Formula, Space group, Case, Theory, Theoretical energy gap [eV], observed
Ag3Ti, P4/mmm, -, GGA-PBE, 0.00, -
nickeline (nickel arsenide), -, at 4 GPa, DFT-LDA, 0.00, "NiAs (niccolite, P63/mmc) at ambient pressure: band gap = 0 eV (metallic, no gap)"
HgCsBr3, Pm-3m, on the lattice of CsCdBr3, GGA-PBEsol, 0.00, "unstrained HgCsBr3 (trigonal noncentrosymmetric, P32): band gap = 3.0 eV (powder, UV-vis diffuse reflectance)"
hexagonal lithium phosphide, -, -1% biaxial strain in the (11-20) plane, GW (G0W0 from PBE), 1.41, -
LiNaSe, F-43m, -, HSE06 hybrid DFT, 3.54, -
Al2GaN3, I4/mmm, +2% uniaxial strain along [100], GGA-PBE, 2.50, "Al2GaN3 (alloy, P63mc): band gap = 4.87 eV (film, optical transmittance and reflectance)"
aluminum chloride, R-3c, -, PBE+D3(BJ), 3.33, -
layered LiCoO2, R-3m, at 6 GPa, HSE06 hybrid DFT, 4.19, -